DFT results

When hexagonal Ga2 S1 Se1 (space group No. 187) is calculated with PBE+D3(BJ), the bulk modulus B is 33 GPa. When cubic C4 Hf1 Ta3 (space group No. 221) is calculated with PET-OMAD-S (machine-learned potential), the bulk modulus B is 290 GPa. We ran LDA on rhombohedral Sb2Te3 (diantimony tritelluride) (space group No. 166) (at a pressure of 4.5 GPa) and found that its bulk modulus B is 68 GPa. Experiment gives Sb2Te3 (R-3m) a bulk modulus of 30.2 GPa (powder, high-pressure X-ray diffraction). When rhombohedral Al1 Ga1 S3 (space group No. 148) is calculated with MACE-MPA-0 (machine-learned potential), the bulk modulus B is 89 GPa. We ran PBE on Ge (germanium) and found that its bulk modulus B is 59 GPa. Experimentally, it has a bulk modulus of 76.8 GPa. We ran MACE-MPA-0 (machine-learned potential) on cubic barium zirconium oxide (space group No. 221) (initial symmetry R3m) and found that its bulk modulus B is 150 GPa. When hexagonal GaAs (gallium monoarsenide) (space group No. 194) is calculated with PBE, the bulk modulus B is 69 GPa. Measurements on GaAs (cubic, F-43m) find a bulk modulus of 75 GPa. We ran LDA on cubic C3 Sn5 (space group No. 215) and found that its bulk modulus B is 98 GPa. We ran MACE-MPA-0 (machine-learned potential) on CuAlO2 (space group P3m1) and found that its bulk modulus B is 91 GPa. As measured, CuAlO2 (R-3m) has a bulk modulus of 200 GPa (high-pressure X-ray diffraction). When tetragonal Ca2 Cd1 H6 (space group No. 139) is calculated with PET-OMAD-S (machine-learned potential), the bulk modulus B is 47 GPa. When trigonal As1 Ga3 P2 (space group No. 156) (with the lattice vectors of In3P2As) is calculated with PBEsol, the bulk modulus B is 21 GPa. When PtFeCo3Ni3 (space group P4mm) is calculated with PET-OMat-S (machine-learned potential), the bulk modulus B is 187 GPa. When cubic Cd1 Ga4 O8 Zn1 (space group No. 216) is calculated with PBEsol (remark: doubtful), the bulk modulus B is 178 GPa. When Cd2ZnSSe2 (space group I-4m2) is calculated with Stillinger-Weber (force field), the bulk modulus B is 60 GPa. We ran MACE-MPA-0 (machine-learned potential) on trigonal Ge3 Sb4 (space group No. 159) and found that its bulk modulus B is 29 GPa. When Co2FeAl (space group Cmmm) (Cmmm order with 67% unlike pairs) is calculated with EAM (force field), the bulk modulus B is 148 GPa.